Calculated properties

Crystal  Symmetry  Case  Theory  Result  lab value
rhombohedral Ni4GeTe2  #166  -  PBEsol  total magnetic moment per atom 0.0 Bohr magnetons per atom  -
Al4Si3O12  I4122  (100) surface  r2SCAN  E_surf 1.4 J m⁻²  -
chalcopyrite SnMgSb2  -  (102) face  r2SCAN  E_surf 0.5 J m⁻²  -
tetragonal GaIn2Mg5  #140  (301) face  r2SCAN  E_surf 0.7 J m⁻²  -
tetragonal InNi4Pa5  #83  -  r2SCAN  formation energy from the elements -0.3 eV/atom  -
monoclinic In10Rb3Sb7  #9  -  r2SCAN+rVV10  mass density 5.37 g/cm^3; energy relative to competing phases -5 meV per atom; energy of cohesion 2.75 eV/atom  -
monoclinic Ta2O5  #5  -  HSE06  computed VBM–CBM gap 3.8 eV  Ta2O5 (phase not stated): band gap 3.9 eV
orthorhombic Zn2AsN3  #36  -  r2SCAN  mean atomic volume 11 Å^3/atom  -
HfGeS4  C2/m  -  r2SCAN  mass density 4.29 g/cm^3; energy relative to competing phases 81 meV per atom; energy of cohesion 4.70 eV/atom  -
tetragonal Mg4K2GeAs2  #139  temperature: 300  Boltzmann equation in PET-MAD, on a structure that the potential relaxed and DFT didn't  mean LTC at 300 K (phonon Boltzmann equation, machine-learned force field) 4.42 W/m-K; κ_ph at 300 K along the most thermally conductive direction, from the BTE using a machine learning potential (MLP) 5.80 W/m-K; lattice thermal conductivity along the least conductive direction at 300 K (BTE, machine-learned potential) 1.64 W/m-K; κ_ph anisotropy ratio (max/min, 300 K, MLFF + BTE) 3.54; isotropic average of κ_l at 300 K in the absence of isotopic disorder (MLFF-based Boltzmann transport calculation) 4.52 W/m-K; mean ratio of phonon linewidth to phonon frequency at 300 K from the Boltzmann equation with MLIP force constants 1.43 %  -
rhombohedral RhCr3Bi4O12  #146  -  r2SCAN+U  mass density 8.83 g/cm^3; energy relative to competing phases 31 meV per atom  -
Mn2Ni8Ga3Al2Si  R3m  (10-11) surface  r2SCAN  E_surf 1.9 J m⁻²  -
monoclinic WSr3O6  #15  -  r2SCAN+U  mass density 6.24 g/cm^3; energy relative to competing phases 11 meV per atom  -
rhombohedral Bi2SeS2  #166  temperature: 900, bands: hse06, carriers: holes, doping: 19  r2SCAN's bands fitted to HSE06's (with spin-orbit coupling)  energy gap E_g of the band structure used, at the HSE06+SOC level 0.62 eV  -
orthorhombic GaKAs4  #62  -  r2SCAN  total magnetic moment per atom 0.0 Bohr magnetons per atom  -
tetragonal Sr3SiO5  #130  -  r2SCAN0, of the electrons alone, at long wavelengths  optical anisotropy Δn 0.005; refractive index n 1.731  refractive index 1.795 (at 589 nm, greatest principal value)
rhombohedral MoTiZnO6  #146  -  r2SCANh, of the electrons alone, at long wavelengths  optical anisotropy Δn 0.395; refractive index n 2.211  -
tetragonal PrLiTe  #139  -  linear response in r2SCAN  electron-phonon coupling constant λ 0.28  -
cubic AlPtNb6  #200  (110) face  r2SCAN  E_surf 2.5 J m⁻²  -
Ga2AlV3O12  C2/m  -  r2SCAN+U, of the electrons alone, at long wavelengths  optical anisotropy Δn 0.317; refractive index n 2.222  -
Cu2AlO2  P-3m1  -  r2SCAN  mass density 5.97 g/cm^3; energy relative to competing phases 110 meV per atom; energy of cohesion 5.13 eV/atom; D(E_F) 0.29 per eV per atom  -
rhombohedral ScBiGe2Te6  #146  -  r2SCAN+rVV10  mean atomic volume 33 Å^3/atom  -
cubic ZnCd3Se4  #215  -  r2SCAN  mean atomic volume 27 Å^3/atom  -
rhombohedral Ga2MgSe2S2  #166  -  ensemble Monte Carlo (on r2SCAN's valleys corrected by HSE06)  electron v_d at 100 kV/cm, 600 K 0.98 10⁷ cm/s  -
triclinic PaBi6Sr8SbO24  #2  wavelength: 580, thickness: 600, diameter: 10, bias: 0.5, gap: HSE06, bands: semilocal  AMSET (on r2SCAN's bands)  photodiode electron mobility μ_n 64.8 cm² V⁻¹ s⁻¹; mobility μ_p of holes in the photodiode material 11.2 cm² V⁻¹ s⁻¹  -
tetragonal GaAgI4  #82  -  LDA  modulus of elasticity in shear 7 GPa; E-modulus 19 GPa  -
cubic ScCoTe  #216  -  r2SCAN+rVV10  total magnetic moment per atom 0.0 Bohr magnetons per atom  -
tetragonal Cu3TlCs2O3  #82  temperature: 300  Boltzmann equation in r2SCAN+U  mean relative phonon linewidth at 300 K (BTE, r2SCAN+U) 9.40 %  -
monoclinic WLu2O6  #13  (100) face  r2SCAN  E_surf 1.3 J m⁻²  -
rhombohedral Mg3H4O  #166  -  r2SCAN+rVV10  modulus of elasticity in shear 31 GPa; E-modulus 73 GPa  -
wurtzite MgO  #186  -  r2SCAN0  mean atomic volume 12 Å^3/atom  MgO (Fm-3m): volume 9.44 Å³/atom (diffraction)
rhombohedral MoTiNa2O6  #146  -  r2SCAN+U, an upper bound  stabilisation energy of the polar phase relative to the non-polar reference 13.7 meV per atom; polarisation switching energy barrier E_b 13.7 meV per atom  -